Task: estimate the r2SCAN meta-GGA result for Ni2Fe3Mn3Zr4 [Amm2, orthorhombic].
Answer: largest atomic moment 3.29 μB, magnetisation 0.82 T, size of the spin polarisation at Fermi level 19 % and lead of parallel spins over the best other order 41 meV per magnetic atom

Task: estimate the r²SCAN+rVV10 result for La5BaTe6 [P4/nmm, tetragonal].
Answer: volume 35.0 Å³ per atom

Q: What does r²SCAN+rVV10 give for the (0001) surface of TlCO3 [R-3]?
A: The semilocal ionisation energy is 5.74 eV and the semilocal electron affinity is 3.57 eV.

Q: What does GGA-PBEsol give for SnMgK2Se2S2 [P-421m, tetragonal]?
A: The volume is 25.8 Å³ per atom.

Q: What does r2SCAN meta-GGA give for In2Ca3P4 [Pnnm, orthorhombic]?
A: The net magnetic moment is 0.00 μB per atom.

Q: What does r2SCAN meta-GGA give for ReW5KAsTe7 [P1, triclinic]?
A: The volume is 25.8 Å³ per atom.

Q: What does r2SCAN meta-GGA give for Cd5Sn3Ge2N10 [Pna21]?
A: The bulk modulus is 142 GPa.

Q: What does r²SCAN+rVV10 give for Cu2SrGeSe4 [Ama2, orthorhombic]?
A: The formation energy is -0.81 eV per atom.

Q: What does r²SCAN+U+rVV10 give for Tl23Cu8MoBr48 [P1] (remark: the magnetic order is undecided)?
A: The largest atomic moment is 2.29 μB, the magnetisation is 0.01 T and the lead of parallel spins over the best other order is 0.0 meV per magnetic atom.

Task: estimate the HSE06 hybrid DFT result for Ta2Sn2ZrGaLiO13 [P21, monoclinic].
Answer: net magnetic moment 0.00 μB per atom

Q: What does r2SCAN meta-GGA give for a (02-21) slab of AlYO3 [R-3c, rhombohedral]?
A: The surface energy is 1.65 J/m².

Q: What does r²SCAN+rVV10 give for a (0001) slab of RhTlS2 [R-3m, rhombohedral]?
A: The surface energy is 0.38 J/m².

Q: What does r²SCAN+rVV10 give for a (110) slab of Ir2Te3Se3 [Pmn21, orthorhombic]?
A: The surface energy is 0.82 J/m².

Task: estimate the r2SCAN meta-GGA result for VTiSb4 [P2/m, monoclinic].
Answer: density 6.59 g/cm³, energy above competing phases 107 meV/atom, cohesive energy 3.43 eV/atom and states at Fermi level 0.43 per eV per atom

Q: What does r²SCAN+rVV10 give for InGaTe2 [R3m]?
A: The net magnetic moment is 0.00 μB per atom.

Task: estimate the r2SCAN meta-GGA result for the (31-3) surface of Y3Hf5N9 [Cm].
Answer: surface energy 1.31 J/m²

Task: estimate the an estimate of Ce³⁺'s light (PBEsol ΔSCF and a learned potential's force constants) result for KGdC2O6 [R-3, rhombohedral].
Answer: estimated Stokes shift of Ce³⁺ 0.30 eV and estimated width of each of Ce³⁺'s two emission bands at 300 K 232 meV

Task: estimate the r2SCAN meta-GGA result for W2AlO6 [P-1, triclinic].
Answer: density 8.76 g/cm³, energy above competing phases 48 meV/atom, cohesive energy 6.52 eV/atom and states at Fermi level 0.20 per eV per atom

Q: What does r2SCAN meta-GGA give for KAlC2N4 [P-4n2, tetragonal]?
A: The calculated band gap is 4.00 eV.

Task: estimate the r2SCAN meta-GGA result for RuMn2V5 [P4/mmm, tetragonal].
Answer: formation energy -0.24 eV per atom

Q: What does r2SCAN meta-GGA give for Ni14TiSi [P4/mmm, tetragonal]?
A: The net magnetic moment is 0.42 μB per atom.

Task: estimate the r2SCAN meta-GGA result for SnGa2CdN4 [I-4, tetragonal].
Answer: net magnetic moment 0.00 μB per atom

Task: estimate the DFT-LDA result for Zr2W3Re [R-3m].
Answer: bulk modulus 249 GPa

Q: What does r2SCAN meta-GGA give for TaHf4N5 [I4/mmm, tetragonal]?
A: The volume is 11.4 Å³ per atom.